Simulation summary

compound, space group, system, experiment, theory, remark, result
GaTiS2, P63/mmc, -, -, DFT (r2SCAN), -, theoretical band gap 0.00 eV
Mg5HfTa2N8, P-1, -, -, HSEsol, -, volume 10.3 Å³ per atom
Ga₄SiSe₄, I4̄, -, -, HSEsol, -, static dielectric constant ε_0 10.6
copper zinc gallium sulfide CuZn₂GaS₄, I4̄2m, -, -, hybrid DFT (HSE06), -, theoretical minimum vertical gap between the valence and conduction bands 2.62 eV; theoretical band gap with SOC 2.62 eV
Na3Ca4(N3)3F8, C2/m, -, -, r2SCANh, -, formation energy -2.15 eV atom⁻¹
CaB₂C₁₄(001) surface, Pm, -, -, DFT (r2SCAN), -, γ_surf 0.06 J m-2
PbBi₂Te₂Se₂, R3̄m, -, -, HSE06+D3, -, theoretical band gap 0.47 eV
K₂Na₂Sr₂Hg₂BiSbAs₂, Pm, -, -, DFT (r2SCAN), -, B_0 23 GPa
MoNF, Pc, -, -, DFT (r2SCAN), -, theoretical density 5.76 g/cm^3; energy of cohesion 4.90 eV atom⁻¹
strontium magnesium zinc nitride SrMgZnN₂, C2/m, -, -, hybrid DFT (HSE06), -, theoretical band gap 1.54 eV
Ba₂NbSbO₆, R3, -, -, DFT (r2SCAN), -, shear modulus G 29 GPa; Young's modulus of elasticity 74 GPa
Al₃Ti₄Ta₂NbO₂₀, Pnc2, -, -, DFT (r2SCAN), -, magnetic moment 0.00 μB per atom
tantalum borate, I4₁/amd, temperature: 300, -, DFT-PBEsol, -, "lattice thermal conductivity along the most conductive direction at room temperature from the Boltzmann transport equation with PBEsol 52.13 W/m-K; average lattice thermal conductivity of the isotopically pure crystal at room temperature (BTE, PBEsol) 46.32 W/m-K; τ_4ph⁻¹/τ_tot⁻¹ of heat-carrying modes (300 K, BTE, PBEsol) 2.0 %; MFP above which phonons contribute half of κ_L at room temperature from the Boltzmann transport equation with PBEsol 198.2 nm; lattice thermal conductivity along the a axis at room temperature from the Boltzmann transport equation with the PBEsol functional 43.20 W/m-K; PBEsol phonon thermal conductivity in the b direction at room temperature from Boltzmann transport theory 43.20 W/m-K"
AgBS₂, I4̄2d, -, -, DFT (r2SCAN), -, r2SCAN electronic dielectric constant 7.08
ThNi2Si2, I4/mmm, -, volume 15.87 Å³/atom (diffraction), DFT (r2SCAN), -, volume 15.8 Å³ per atom
lutetium copper iron oxide Lu₂Cu₃FeO₆, C2/m, -, -, r2SCAN+U, -, shear modulus G 41 GPa; Young's modulus of elasticity 113 GPa
barium gold oxide BaAu₂O₂, I4/mmm, -, -, TASK, -, theoretical band gap 3.00 eV
hafnium triselenide, P2₁/m, temperature: 300, -, r2SCAN+rVV10, -, "r2SCAN-BTE phonon thermal conductivity at room temperature, maximised over all directions 8.51 W/m-K; r2SCAN-BTE orientationally averaged lattice thermal conductivity at room temperature in the isotopically pure limit 4.67 W/m-K; four-phonon contribution to the total scattering rate of heat-carrying phonons at room temperature (BTE, r2SCAN) 11.0 %; Λ_50 at room temperature (phonon BTE, r2SCAN) 39.1 nm; r2SCAN phonon thermal conductivity in the a direction at room temperature from Boltzmann transport theory 4.43 W/m-K; b-axis lattice thermal conductivity at room temperature from the Boltzmann transport equation with r2SCAN 8.51 W/m-K"
BaRh₃Ga₂ intermetallic, P6/mmm, -, -, DFT (r2SCAN), -, r2SCAN resistivity of a square wire of width 8 nm at room temperature 9.2 μΩ-cm
zinc hexafluorostannate, R3̄, -, -, DFT (r2SCAN), -, B_0 26 GPa
HfTa4AlGe2, I4/mcm, start: r²SCAN, -, G0W0@r2SCAN, -, "τ_e at 2 eV (G₀W₀) 12.6 fs; λ_IMFP of electrons at an energy of 2 eV (G0W0) 4.4 nm; G0W0 quasiparticle lifetime of holes 2 eV below the Fermi level 6.3 fs; hole λ_inel (2 eV, G₀W₀) 1.2 nm; λ_IMFP of electrons at an energy of 5 eV (G0W0) 0.6 nm"
thallium rhenium oxide Tl₃ReO₆, P1̄, -, -, hybrid DFT (HSE06), -, theoretical minimum vertical gap between the valence and conduction bands 2.94 eV; theoretical band gap with SOC 2.80 eV
β-Al2TiO5, Cmcm, -, density 3.702 g/cm³, hybrid DFT (HSE06), -, theoretical minimum vertical gap between the valence and conduction bands 5.10 eV; theoretical density 3.74 g/cm^3; decomposition energy ΔE_d (compound minus competing phases) 18 meV atom⁻¹
Ta₂MoTc₂ intermetallic, Cmmm, -, -, DFT (r2SCAN), -, r2SCAN resistivity of a square wire of width 8 nm at room temperature 18.7 μΩ-cm
lead lanthanum titanium oxide Pb₄La₄Ti₇O₂₄, I4/mmm, -, -, r2SCANh, -, formation energy -3.09 eV atom⁻¹
TbCoIn5, P4/mmm, -, -, DFT (r2SCAN), 4f moments left out, magnetic moment 0.00 μB per atom
C40 titanium disilicide, P6₂22, spin-orbit: if heavy, TiSi2 (Fddd): plasma energy 4.2 eV (Drude fit to optical constants), DFT (r2SCAN), -, "phonon-limited resistivity at room temperature along the most conductive direction (r2SCAN, with any spin-orbit correction) 12.34 μΩ-cm; resistivity anisotropy ρ_max/ρ_min (r2SCAN, with any spin-orbit correction) 1.42; ρ_ph(77 K) from Ziman's formula (r2SCAN, with any SOC correction) 0.87 μΩ-cm; (1/ρ)(dρ/dT) of the phonon-limited resistivity at room temperature in r2SCAN with any SOC correction 0.424 % per K; electron mean free time in the Drude model at room temperature 14.1 fs; r2SCAN plasma frequency 5.04 eV"
hafnium aluminum carbide HfAl₃C₃, P6₃/mmc, -, -, DFT (r2SCAN), -, reflectance difference between polarizations at 633 nm 31 points; ⟨ε_2^inter⟩ (λ = 800–2500 nm) 0.1; mean absorption cross section per unit volume of a small sphere in water at wavelengths from 700 to 1350 nm 20.3 μm² per μm³; mean absorption cross section per unit volume of a small sphere in water at wavelengths from 400 to 700 nm 7.1 μm² per μm³
ScHfIrPtSb2, R3m, -, -, "r2SCAN with the gap of HSE06, with independent particles", -, "k_film(365 nm) 2.58; n (film, λ = 365 nm) 3.95"
potassium indium antimonide KInSb₄, Fdd2, -, -, r2SCAN+rVV10, -, B_0 30 GPa
yttrium tritelluride, Cmcm, start: r²SCAN, -, G0W0@r2SCAN, -, "τ_e at 2 eV (G₀W₀) 17.9 fs; λ_IMFP of electrons at an energy of 2 eV (G0W0) 11.4 nm; G0W0 quasiparticle lifetime of holes 2 eV below the Fermi level 7.8 fs; hole λ_inel (2 eV, G₀W₀) 3.2 nm; λ_IMFP of electrons at an energy of 5 eV (G0W0) 2.0 nm"
hafnium indium antimonide Hf₆InSb, Pm3̄, spin-orbit: if heavy, -, "Eliashberg theory (on r2SCAN's linear response, with PBEsol's spin-orbit correction)", -, "r2SCAN superconducting coherence length in the clean limit, including any spin-orbit correction 48 nm; superconducting gap variation across the Fermi surface (r2SCAN, SOC-corrected where applicable) 47 %; electron–phonon coupling constant times mean square phonon energy (r2SCAN, including any spin–orbit correction) 99 meV²"